First-principles data

DFT-r2SCAN run on VMoN₂ in P-3m1 finished: phonon-limited basal-plane resistivity at 300 K = 23.43 μΩ·cm, c-axis electron-phonon resistivity at 300 K = 31.43 μΩ·cm, λ = 0.888, electronic mean free path at T = 300 K = 3.011 nm
DFT-r2SCAN run on V2AlC MAX phase in P63/mmc finished: phonon-limited basal-plane resistivity at 300 K = 14.12 μΩ·cm, c-axis electron-phonon resistivity at 300 K = 62.04 μΩ·cm, λ = 0.361, electronic mean free path at T = 300 K = 6.835 nm [lab value: resistivity = 26 μΩ cm (295 K), resistivity = 25 μΩ cm (300 K)]
DFT-r2SCAN run on Ba2MgAl7 in P-4m2, on the lattice of Ba2ZnAl7 finished: phonon-limited basal-plane resistivity at 300 K = 16.43 μΩ·cm, c-axis electron-phonon resistivity at 300 K = 106.7 μΩ·cm, λ = 0.228, electronic mean free path at T = 300 K = 14.59 nm
DFT-PBEsol run on Pt₃Zn in I4/mmm finished: phonon-limited basal-plane resistivity at 300 K = 32.05 μΩ·cm, c-axis electron-phonon resistivity at 300 K = 38.66 μΩ·cm, λ = 0.542, electronic mean free path at T = 300 K = 3.588 nm
DFT-r2SCAN run on TiNbSnC in P-3m1 finished: phonon-limited basal-plane resistivity at 300 K = 15.94 μΩ·cm, c-axis electron-phonon resistivity at 300 K = 83.04 μΩ·cm, λ = 0.438, electronic mean free path at T = 300 K = 6.289 nm
DFT-r2SCAN run on LaPd₂Au in R-3m finished: phonon-limited basal-plane resistivity at 300 K = 15.00 μΩ·cm, c-axis electron-phonon resistivity at 300 K = 46.52 μΩ·cm, λ = 0.390, electronic mean free path at T = 300 K = 7.642 nm
DFT-r2SCAN run on ScPt₂Ga in I-4m2 finished: phonon-limited basal-plane resistivity at 300 K = 17.54 μΩ·cm, c-axis electron-phonon resistivity at 300 K = 25.93 μΩ·cm, λ = 0.401, electronic mean free path at T = 300 K = 7.737 nm
DFT-PBEsol run on HfNbN₂ in P-3m1, with the lattice vectors of HfZrN₂ finished: phonon-limited basal-plane resistivity at 300 K = 72.88 μΩ·cm, c-axis electron-phonon resistivity at 300 K = 48.43 μΩ·cm, λ = 0.353, electronic mean free path at T = 300 K = 5.628 nm